First-principles data

LDA gives cubic SnPdSc (F4̄3m) (remark: without LO-TO splitting) a highest Γ-point phonon frequency of 215 cm^-1.

PBE predicts that a sheet of W2MoTe2SSe3 (-1.5% biaxial strain in its plane) (remark: doubtful) has a direction-averaged hole mass mh (harmonic mean) of 0.564 m0.

optB88-vdW predicts that trigonal In₂NP (P3m1) has a softest optical mode frequency at q = 0 (negative if unstable) of 59.83 cm^-1.

PBE predicts that hexagonal TiZr₂C (P6₃/mmc) has a density of electronic states g(E) within roughly 0.2 eV on either side of the Fermi level of 0.620 states/eV per atom.

HSEsol gives HfZr3O8 (I-42m) a calculated direct band gap of 5.809 eV.

rigid-ion Morse (force field) predicts that cubic perovskite TiBaO₃ (uniaxial strain ∥ [111]: -3.6%) has a total energy per atom referenced to zero strain of 16.72 meV/atom and a uniaxial stress (tension positive) of -11.68 GPa.

PET-OMat-S (machine-learned potential) gives AuCuIn8 (C222) (remark: without LO-TO splitting) a highest Γ-point phonon frequency of 144 cm^-1.

PBEsol gives monoclinic SnMnLa₂O₆ (C2/m) (uniaxial strain ∥ [100]: +1%) a unit-cell parameter a of 10.08 Å, a lattice constant b of 5.660 Å, a unit-cell parameter c of 5.731 Å, a mass per unit volume of 6.819 g/cm3, an average nearest-neighbor distance of 2.129 Å and a shortest Sn–X distance (X in the first shell) of 2.068 Å.

MACE-MPA-0 (machine-learned potential) predicts that tetragonal Nb₂SrBaO₆ (P4/mmm) has an atomic volume of 13.9 Å³ per atom.

HSE06@PBE gives rhombohedral Al₂GaInO₆ (R3) ([11̄00] axis strained by +4.5%, remaining dimensions unchanged) a calculated bandgap of 4.13 eV.

PET-MAD-S 1.6 (machine-learned potential) gives half-Heusler YPdBi (F-43m) (+1% uniaxial strain along [110]) a softest optical mode frequency at q = 0 (negative if unstable) of 123.5 cm^-1.

LAK predicts that trigonal PbCa₂H₆ (P3̄m1) (remark: doubtful: it includes the strain energy of another functional's geometry) has an E_f of -0.29 eV per atom.

GFN1-xTB (tight binding) gives rhombohedral NiCo₃Si₄ (R3) an atomic volume of 11.7 Å³ per atom.

r2SCAN predicts that monoclinic Zr₂N₂O (Cc) has a mass per unit volume of 5.822 g/cm3, an average nearest-neighbor distance of 2.066 Å, a unit-cell parameter a of 9.457 Å, a lattice constant b of 5.576 Å, a unit-cell parameter c of 5.869 Å and a conventional unit cell angle β of 123.4 deg.

r2SCAN predicts that cubic TaO (Pm3̄m) has an atomic volume of 12.4 Å³ per atom. When TaO (Fm-3m) is measured, the volume is 10.81 Å³/atom (diffraction).

LDA predicts that Ga2TeSe (P-6m2) (+2.4% biaxial strain in the (0001) plane) has a total energy per atom referenced to zero strain of 8.503 meV/atom and an average in-plane stress (σxx + σyy)/2 (tensile > 0) of 2.138 GPa.

SCAN predicts that hexagonal BiSbSe₄ (P6̄m2) (remark: doubtful: it includes the strain energy of another functional's geometry) has an E_f of 0.07 eV per atom.

optB88-vdW predicts that rhombohedral AsCl₃ (R3̄) (at a pressure of 1 GPa) has an electron effective mass of 1.16 m0.

MACE-MPA-0+D3(BJ) (machine-learned potential) gives monoclinic Sn₂ZnMgO₆ (Cm) a Voigt–Reuss–Hill shear modulus of 23.71 GPa, an E_VRH of 65.77 GPa, a VRH Poisson's ratio of 0.387, a vL (polycrystal) of 4.712 km/s, an aggregate shear-wave velocity VS of 2.021 km/s and a Debye temperature ΘD from the average sound velocity of 296.1 K.

PW91 predicts that rhombohedral Al₂Sc₃Y₂N₇ (R3m) (remark: doubtful: it includes the strain energy of another functional's geometry) has an E_f of -1.83 eV per atom.

PBE predicts that monoclinic Li₆SiMoO₈ (Pm) has a unit-cell parameter a of 5.012 Å, a lattice constant b of 6.345 Å, a unit-cell parameter c of 5.462 Å, a mass per unit volume of 2.808 g/cm3, an average nearest-neighbor distance of 1.790 Å and a conventional unit cell angle β of 90.04 deg.

LDA gives a sheet of CaH₂O₂ (strained +3% along both in-plane axes) a VBM depth below vacuum of 5.19 eV.

PW91 predicts that WNbCSi (R3m) (remark: doubtful: it includes the strain energy of another functional's geometry) has an E_f of -0.18 eV per atom.

PBE predicts that chalcopyrite BeSiAs2 (I-42d) has a mass per unit volume of 4.009 g/cm3, an average nearest-neighbor distance of 2.296 Å, a unit-cell parameter a of 5.371 Å, a unit-cell parameter c of 10.73 Å and an average distance from the Be site to its 4 nearest neighbors of 2.266 Å.